formula & symmetry & case & functional & remark & result & measured \\
\hline
CuNi$_2$Sb & - & (110)-oriented film, approx. thickness 10 Å, Zn instead of the outermost Cu & r2SCAN & - & calculated band gap 0.0 eV & - \\
BaNiO3 & P6_3mc & barium-site hafnium, 1-in-6 replacement & optB86b-vdW & - & net spin moment of the cell 1.999 μB; largest spin moment on one atom 0.464 μB & - \\
wolframite-type NiMoO4 & P2/c & - & r2SCAN & not the ground state & largest spin moment on one atom 1.649 μB & NiMoO4 (C2/m): ordered moment 1.62 μB (for Ni, 1.5 K, neutron powder diffraction) \\
ordered GaP$_{0.8}$Sb$_{0.2}$ & I$\bar{4}$, tetragonal & neutral gallium-site vacancy (next to 3 P and 1 Sb), 30-atom supercell, referenced to the pure elements & PBEsol & - & formation energy 3.3 eV & - \\
AlTa$_2$C MAX phase & P6$_3$/mmc, hexagonal & manganese-on-aluminum substitution, 25% Mn-doped & PBEsol & - & density of states within about 0.4 eV of the Fermi level 0.377 states/eV per atom & - \\
Sc5GeTe5 & C2/m & - & r2SCAN & - & shortest distance between two atoms 2.710 Å & - \\
Nb$_5$Ta$_2$ & I4/mmm, tetragonal & neutral niobium-site vacancy (site 1 of 3), 35-atom supercell, Nb-rich conditions & PBEsol & - & formation energy 3.0 eV & - \\
Ge$_2$Si & P2/m, monoclinic & (001)-oriented surface, 9.7 Å layer with hydrogen surface passivation & PBEsol & - & electron affinity 3.8 eV & - \\
V$_2$Mo$_2$S$_5$Se$_3$ & Pm, monoclinic & - & HISS & - & density of states within about 0.4 eV of the Fermi level 0.298 states/eV per atom & - \\
Ir$_2$Y$_5$ & - & (001)-oriented film, approx. thickness 7 Å, Co instead of the outermost Ir & HSE12+SOC & - & calculated band gap 0.0 eV & - \\
wurtzite-stannite Cu$_2$MgSiS$_4$ & - & boron-on-silicon substitution, 1 of 4 replaced & PBEsol+D3(BJ) & doubtful: it includes the strain energy of another functional's geometry & substitution energy 1.2 eV & - \\
CrPO$_4$F & C2/c, monoclinic & nitrogen-on-oxygen substitution (site 1 of 2), 1 of 16 replaced & CAM-B3LYP & doubtful & calculated widest gap near the Fermi level 4.838 eV & - \\
AlCoRuHf & F$\bar{4}$3m, cubic & (110)-oriented surface, film thickness 4.3 Å & r2SCAN & - & surface energy 2.3 J/m2 & - \\
KTe & P63/mmc & (11-20) surface, 8.3 Å film & HSE06 & - & electron affinity 2.8 eV & - \\
CuPd$_3$ & - & (0001)-oriented film, thickness t ≈ 9 Å & HSE06 & - & calculated band gap 0.0 eV & - \\
In3GaS4 & P2/m & Te substituting for S (site 1 of 4), 1 in 16 & vdW-DF-C09 & - & calculated widest gap near the Fermi level 1.322 eV; calculated gap between filled and empty levels 1.322 eV & - \\
ZnCuRhHf & F$\bar{4}$3m, cubic & (110)-oriented surface, film thickness 6.6 Å & r2SCAN+SOC & - & work function 4.3 eV & - \\
RuCa$_2$H$_6$ & Fm$\bar{3}$m, cubic & lithium-on-calcium substitution, 1 of 8 replaced & LDA & - & net spin moment of the cell 1 μB; largest spin moment on one atom 0.223 μB & - \\
pyrite IrO$_2$ & - & palladium-on-iridium substitution, 1 of 16 replaced & LDA & - & density of states within about 0.4 eV of the Fermi level 0.611 states/eV per atom & - \\
UTi2O6 & C2/m & (010) surface, 7.5 Å film & EV93 & - & electron affinity 3.2 eV & - \\
Bi$_2$GaZr$_5$Hf & Amm2, orthorhombic & - & PBEsol & - & calculated band gap 0.0 eV & - \\
LiH3NI & P21 & neutral H vacancy (site 3 of 3), 24-atom cell & r2SCAN+D3(BJ) & - & net spin moment of the cell 1 μB & - \\
ordered InP$_{0.5}$As$_{0.5}$ & Cm, monoclinic & (010)-oriented surface, film thickness 10.6 Å & HSE06 & - & electron affinity 3.9 eV & - \\
V$_4$N$_2$PAs & P$\bar{6}$m2, hexagonal & oxygen-on-nitrogen substitution, 1 of 8 replaced & PBEsol+DMFT & - & largest lasting moment of a d shell in the paramagnet 0.400 μB; largest instantaneous moment of a d shell 1.870 μB & - \\